Computed values

Ni2MnIn in Fm-3m | AM05 | N(E) within ~0.2 eV of EF 0.681 states/eV per atom | average band velocity magnitude at EF 4.584 10⁵ m/s | near-EF spin polarization -32.60 % | largest local spin magnetic moment μ_spin 3.527 Bohr magnetons; vs experimental value: ordered moment = 3.7 μB (for Mn, 15 K, XMCD)
monoclinic Sc6FeZn5 in C2/m, Y incorporated on the Sc sublattice (Y_{Sc}) (next to 1 Fe, 6 Sc and 7 Zn), 1 of 12 replaced | hybrid DFT (HSE06) | ΔE_sub 0.29 eV
trigonal Ti3Si5C8 in P3m1, P incorporated on the C sublattice (P_{C}) (site 2 of 8), P doping level: 3.12% | DFT (r2SCAN) | net spin magnetization integrated over the cell 1 Bohr magnetons | largest local spin magnetic moment μ_spin 0.172 Bohr magnetons
monoclinic GaAl5P3As3 in Pm, neutral As vacancy (V_{As}) (site 1 of 3), supercell of 24 atoms | PBE0-1/3 (remark: doubtful) | computed widest band gap in the vicinity of the Fermi level 0.827 eV | net spin magnetization integrated over the cell 0.250 Bohr magnetons | largest local spin magnetic moment μ_spin 0.036 Bohr magnetons
tetragonal Li2VGeO5 in P4/nmm, Mg incorporated on the Li sublattice (Mg_{Li}), Mg doping level: 25% | AM05+U | net spin magnetization integrated over the cell 3 Bohr magnetons | largest local spin magnetic moment μ_spin 1.521 Bohr magnetons
rhombohedral Mg2Zn3Se4Te in R3m, neutral Te antisite on the Se site (Te_{Se}) (site 4 of 4), 40-atom supercell, elemental reference states | DFT (r2SCAN) | formation energy 1.05 eV
orthorhombic AuCu in Pmma, Ga incorporated on the Au sublattice (Ga_{Au}), 1 of 16 replaced | hybrid DFT (HSE06) | N(E) within ~0.4 eV of EF 0.236 states/eV per atom
AlB2-type YB2, Bi incorporated on the Y sublattice (Bi_{Y}), 1 of 8 replaced | r2SCAN+SOC | N(E) within ~0.4 eV of EF 0.281 states/eV per atom
monoclinic Mg2Cd4Se3Te3 in Cm, Zn incorporated on the Mg sublattice (Zn_{Mg}) (next to 3 Se and 1 Te), 1 of 6 replaced | mBEEF | computed widest band gap in the vicinity of the Fermi level 1.140 eV | computed HOMO-LUMO gap 1.140 eV
tetragonal Ta5Sb4 in I4/m | DFT (r2SCAN) | ΔEf -0.20 eV atom⁻¹
hexagonal BaPtZn in P63/mmc, neutral Ba vacancy (V_{Ba}) (site 2 of 2), supercell of 36 atoms | DFT (r2SCAN) | average outward displacement of the defect's nearest neighbors -0.050 angstrom | greatest distance moved by any host atom 0.264 angstrom
Cs4BiSbO5 in Cm | optB88-vdW (remark: doubtful) | average electron effective mass 1.31 m₀
K4I3Cl in Pm-3m | PET-OMAD-S (machine-learned potential) | ΔEf -1.65 eV atom⁻¹
monoclinic In3Ga3STe5 in Cm, 2D form, 2 layers thick | r2SCAN+D4 (remark: doubtful) | VBM depth below vacuum 5.24 eV
Nb3V3IrAu in R3 | PET-OMat-S (machine-learned potential) | isotropic aggregate VS 2.670 km s⁻¹ | Debye temperature ΘD from the average sound velocity 354.3 K
(001)-oriented orthorhombic MoPt2 surface in Immm, 12.4 Å thick film | DFT (PBEsol) | E_vac − EF 5.55 eV